Computed values

BiRbK2F6 (R3, No. 146), biaxially strained by +3% in the (11-20) plane, cell otherwise fixed by DFT-PBEsol → computed energy band gap 4.88 eV
ordered Mg0.25Zn0.75Se0.75Te0.25 (P3m1, No. 156) by DFT-r2SCAN → harmonic average of the effective mass of holes over crystal directions 0.329 m₀
W2C3 (P6_3/mmc, No. 194), in the unit cell of W2N3 by rVV10 → lowest zone-center optical phonon frequency (negative if imaginary) -32.82 cm-1
ordered Hg0.5Zn0.5Se (R3m, No. 160) by DFT-HSE06 → volume 26.2 Å³ per atom
Y2TeSe (R3m), -1.5% uniaxial strain along [11-20] by DFT (LDA) → density of states within about 0.2 eV of the Fermi energy 0.208 states/eV per atom
K3TeH (Pm-3m, No. 221) by MGGAC → computed energy band gap 4.02 eV
AlAgSiO4 (I-4, No. 82) by DFT-r2SCAN → mass per unit volume 4.016 g/cm^3, mean distance to the closest neighbouring atom 1.758 Å, a 4.922 Å, unit-cell edge length c 7.748 Å, mean O-site bond distance (CN = 3) 1.932 Å
CaSiTeO6 (P-6c2, No. 188), +1.5% strain applied along the [0001] axis by HLE16 → computed energy band gap 3.72 eV
InLaSe2 (P2_1, No. 4) by PBE0 → bulk modulus 26 GPa
Cu2SrO3 (Cmmm, No. 65) by DFT-PBEsol → lowest zone-center optical phonon frequency (negative if imaginary) 104.0 cm-1
3R-AlAgO2, pressure: 3 GPa by DFT-r2SCAN → relative volume variation -1.652 %
Al2PtTi (P4/mmm, No. 123) by DFT-PBEsol → elastic Debye temperature θD 412.0 K
Zn5CdMgO7 (R3m, No. 160) by DFT (LDA) → ΔHf -1.92 eV per atom
AlB2-type ZrB2 (P6/mmm, No. 191), (10-10)-plane biaxial strain: +1% by DFT (LDA) → volume 10.1 Å³ per atom [measured: unstrained ZrB2 (P6/mmm): volume = 10.18 Å³/atom (diffraction)]
Li2NaSb (Fm-3m, No. 225) by DFT-PBEsol (remark: doubtful; without LO-TO splitting) → highest Γ-point phonon frequency 299 cm-1
ordered Cd0.25Zn0.75O (R3m, No. 160), (11-20)-plane biaxial strain: -1.6% by r²SCAN+D3(BJ)-ATM → E_strain 3.748 meV/atom, average in-plane stress (tensile positive) -2.867 GPa
Cu2GeSSe2 (Cmc21) by LC-ωPBE → computed energy band gap 6.01 eV
IrSr2H5 (I4mm, No. 107), ε = +3.6% along [001], all other strain components zero by DD-RSH-CAM → computed energy band gap 1.60 eV
CsOsF6 (R-3m) by DFT (LDA) → volume 16.4 Å³ per atom
Mg2TaTi (P4/mmm, No. 123), in the unit cell of TiTaIn2 by PBEsol+SOC → magnetic moment per atom 0.23 μB/atom
Cs2MgPbCl6 (Fm-3m) by DFT-HSE06 → volume 31.1 Å³ per atom
K2Na2OSe (P4mm), -0.8% biaxial strain in the (100) plane by vdW-DF-cx → volume 22.5 Å³ per atom
MoZr2S6 (C2/m, No. 12) by rVV10 (remark: doubtful: the cells may be in different spin or electronic states, so their differences needn't come from the stated change; without LO-TO splitting) → highest Γ-point phonon frequency 329 cm-1
AlIn2N3 (I-4m2, No. 119), (001)-plane biaxial strain: +0.75% by DFT-r2SCAN → E_strain 0.780 meV/atom, average in-plane stress (tensile positive) 1.320 GPa